First-principles data

| formula | symmetry | functional | result | lab value |
|---|---|---|---|---|
| orthorhombic rubidium auride | Pnma, #62 | r2SCAN | volume per atom 36 Å3/atom | RbAu (Pm-3m): volume = 34.41 Å³/atom (293 K, diffraction) |
| monoclinic LiInI | C2/m, #12 | r2SCAN+rVV10 | E_form -0.8 eV atom⁻¹ | - |
| rhombohedral Mg₃Ag₁₂Cd₃Al₂ | R3, #146 | r2SCAN | volume per atom 18 Å3/atom | - |
| orthorhombic PtSnSe | Pca2₁, #29 | r2SCAN | theoretical density 10.35 g/cm^3; E_hull (compound itself excluded from the hull) -105 meV/atom; cohesive energy Ec 4.44 eV atom⁻¹ | - |
| Ge2SiH | P-1 | r2SCAN+rVV10 | net magnetization 0.0 μB/atom | - |
| NbS2Cl2 | C2/m | r2SCAN+rVV10, averaged at 300 K | direction-averaged hole mass 2.36 m_e | - |
| vacancy-ordered double perovskite Rb2TeCl6 | Fm-3m | r2SCAN+rVV10 | frequency of the highest optical mode at q = 0 neglecting LO–TO splitting 297 cm-1; wavenumber of the most intense Raman band in the 120–400 cm⁻¹ region 141 cm-1; absolute Raman efficiency of the dominant line in the 120–400 cm⁻¹ window 1425.9 10⁻⁹ per cm and steradian; total Raman efficiency S_tot in the 120–400 cm⁻¹ window without LO lines 2412.1 10⁻⁹ per cm and steradian; fraction of the full spectrum's integrated Raman intensity due to the strongest line from 120 to 400 cm⁻¹ 58 % | highest zone-centre phonon = 300 cm⁻¹ (powder, Raman) |
| orthorhombic bismuth selenobromide | Pmn2₁, #31 | r2SCAN+rVV10 | theoretical Kane parameter Ep for the transition across the lowest direct bandgap 0.41 eV; theoretical blueshift of the optical absorption onset from the electronic band gap 0.25 eV | - |
| monoclinic La₃(B₃O₆)(BH₄)₂(BO₃)(OH) | Pm, #6 | HSE06 | electronic contribution to the dielectric constant 2.61; frequency of the lowest Γ-point optical mode -118 cm-1; highest optical phonon frequency for q → 0 including the nonanalytic term 3817 cm-1 | - |
| monoclinic AlHS₂ | P2₁, #4 | r2SCAN | net magnetization 0.0 μB/atom | - |
| cubic CaYCdIn | F-43m, #216 | PBEsol | net magnetization 0.0 μB/atom | - |
| cubic rhenium ditelluride | F-43m, #216 | r2SCAN+rVV10 | frequency of the lowest Γ-point optical mode 64 cm-1; highest optical phonon frequency for q → 0 including the nonanalytic term 266 cm-1 | - |